First-principles data

MS0 gives Sn6SiO8 (F-43m, No. 216) (at a pressure of 7.5 GPa) a mean atomic volume of 16.0 Å³/atom. Experimentally, Sn6SiO8 (P63mc) at ambient pressure has a volume of 18.77 Å³/atom (diffraction).